DFT results

Within r²SCAN+D4, Li₂O [No. 225] is found to have a bulk modulus of 88 GPa. When it is measured, the bulk modulus is 82 GPa (300 K, from elastic constants by inelastic neutron scattering).
Within revTPSS, spinel Na₂WO₄ is found to have a volume of 13.8 Å³/atom. Experimentally, it has a volume of 13.59 Å³/atom (298 K, diffraction).
Within CAM-B3LYP, CsTbCdSe₃ [No. 63] (lattice parameters and atomic positions from r2SCAN+rVV10) (remark: 4f levels left out) is found to have a theoretical least direct gap of 5.68 eV. Experiment gives CsTbCdSe3 (Cmcm) a band gap of 2.67 eV (single crystal, (010) face).
orthorhombic Sb₂Se₃ was studied in OFR2, where its volume equals 27.3 Å³/atom. Experimentally, it has a volume of 26.92 Å³/atom (diffraction).
FeOCl [No. 59] was studied in DFT (PBE), where its formation energy equals -1.05 eV/atom. When FeOCl (Pmmn) is measured, the formation enthalpy is -408.4 kJ/mol, or -1.411 eV/atom (rhombic, 298 K).
chalcopyrite CdSnAs2 [I-42d] was studied in vdW-DF-cx, where its lattice constant a equals 6.122 Å and its lattice constant c equals 12.006 Å. In experiments on it, a = 6.09, c = 11.94 Å.
Within revPBE, fluorite-type SrF₂ is found to have an isotropic shear modulus of 29.0 GPa, an isotropic Young's modulus of 74.2 GPa, an isotropic Poisson's ratio of 0.281, an elastic constant C11 of 107 GPa, an elastic constant C12 of 31.6 GPa and an elastic constant C13 of 31.6 GPa. Experiment gives SrF2 (Fm-3m) a shear modulus of 34.6 GPa (300 K, Hill average of single-crystal elastic constants), a Young's modulus of 89 GPa, a Poisson's ratio of 0.289 (fluorite, 300 K, Hill average of single-crystal constants, ultrasonic pulse), a C11 of 124 GPa (cubic, single crystal, 298 K) and a C12 of 43.05 GPa (fluorite, single crystal, 300 K, ultrasonic).
α-AgGaO₂ was studied in PBEsol, Reuss's bound at 300 K, on the crystal relaxed again in that, where its bulk modulus equals 145 GPa. Measurements on it find a bulk modulus of 172 GPa (delafossite, powder, high-pressure X-ray diffraction).
Within G0W0 and the Wannier-Mott model, for the lowest exciton, which may be dark or indirect, Li2In2GeSe6 [Cc] (on the r2SCAN+rVV10 structure) (remark: with the binding by the Wannier–Mott model) is found to have a theoretical optical gap of 2.62 eV. Experimentally, it has a band gap of 2.3 eV (powder).
Sb5O7I [P21/c] was studied in HSE06, corrected for spin-orbit coupling, where its theoretical least direct gap equals 3.49 eV. In the lab, it shows an optical gap of 3.3 eV (2MC, single crystal, 298 K, optical absorption edge).
mullite-type BiMn₂O₅ was studied in DFT (PBE), where its volume equals 11.8 Å³/atom. As measured, it has a volume of 11.59 Å³/atom (diffraction).
palmierite-type Ba₃V₂O₈ was studied in rev-vdW-DF2, where its theoretical band gap equals 3.71 eV. Experiment gives it a band gap of 3.8 eV (powder, diffuse reflectance).
Within r²SCAN+D3, Ba2EuSbO6 [Fm-3m] is found to have a theoretical band gap of 0.44 eV.
thortveitite-type Mn₂P₂O₇ was studied in r²SCAN+D4, with HSE06's ε∞, where its static dielectric constant equals 9.2. As measured, it has a static permittivity of 7.34 (powder, microwave dielectric measurement).
Within rev-vdW-DF2, pseudo-hollandite TlCr₅Se₈ is found to have a formation energy of -0.52 eV/atom.
CdI2-type TiCl₂ [No. 164] was studied in SCAN, where its lattice constant a equals 3.619 Å and its lattice constant c equals 6.069 Å. When it is measured, a = 3.561, c = 5.875 Å.
Within r²SCAN0, B1 SrO (remark: without LO-TO splitting) is found to have a highest zone-center phonon of 224 cm-1. Experimentally, it has a highest zone-centre phonon of 227 cm⁻¹ (infrared dielectric response).
beta-CdTeO₃ (based on the r2SCAN crystal structure) was studied in HSE06 with spin-orbit coupling, where its theoretical least direct gap equals 3.90 eV.
Within DFT-LDA, Cs₂ZnGe₃S₈ [No. 14] is found to have a formation energy of -0.75 eV/atom.
Within vdW-DF3-opt2, Tm2ZnS4 [Pnma] is found to have a formation energy of -1.78 eV/atom.
Within DFT (PBEsol), KTaO₃ [No. 221] is found to have a lattice constant a of 3.987 Å. In experiments on it, a = 3.989 Å (perovskite).
cubic perovskite BaSnO₃ was studied in BEEF-vdW, where its isotropic shear modulus equals 89.4 GPa, its isotropic Young's modulus equals 218 GPa, its isotropic Poisson's ratio equals 0.221, its elastic constant C11 equals 244 GPa, its elastic constant C12 equals 73.1 GPa and its elastic constant C13 equals 73.1 GPa. In the lab, it shows a shear modulus of 99.9 GPa (cubic, ceramic), a Young's modulus of 244 GPa (cubic, ceramic) and a Poisson's ratio of 0.22 (ceramic, 298 K, 95% dense, derived from measured E and G).
InP was studied in SCAN, where its formation energy equals -0.33 eV/atom. When it is measured, the formation enthalpy is -88.7 kJ/mol, or -0.46 eV/atom (298 K).
rock-salt ZrC was studied in revTPSS, where its volume equals 12.9 Å³/atom. Experimentally, it has a volume of 12.98 Å³/atom (298 K, diffraction).
lorándite TlAsS₂ was studied in r²SCAN+rVV10, where its volume equals 25.8 Å³/atom. As measured, it has a volume of 25.73 Å³/atom (diffraction).
Within vdW-DF2, C15 ZrMo₂ is found to have a formation energy of -0.14 eV/atom. In experiments on it, the formation enthalpy is -17.4 kJ/mol (powder, high-temperature direct synthesis calorimetry).
KF [No. 225] was studied in DFT (PBE), where its static dielectric constant equals 6.5. Experimentally, it has a static permittivity of 5.5 (table mostly at 300 K).
Fe2P-type Pt₂Ge was studied in PBE0, where its lattice constant a equals 6.695 Å and its lattice constant c equals 3.546 Å. In the lab, it shows a = 6.68, c = 3.53 Å (Fe2P type).
Nb₅Ge₃ [No. 140] was studied in revPBE, where its magnetic moment equals 0.00 μB/atom.
Within r2SCAN meta-GGA, Ca₂AlTaO₆ [No. 14] (lattice parameters and atomic positions from r2SCAN+rVV10) is found to have an electronic permittivity of 4.00.
Within BLYP, K3Ta2AsSe11 [Cc] (remark: it relaxed far from the starting structure) is found to have a formation energy of -0.76 eV/atom.
scheelite CaWO₄ was studied in PBE+D3 (remark: of the electrons alone, at long wavelengths), where its refractive index equals 1.95 and its birefringence equals 0.0165. Measurements on CaWO4 (I41/a) find a refractive index of 1.918 (scheelite, at 589 nm) and a size of the birefringence of 0.016 (scheelite, at 589 nm, natural).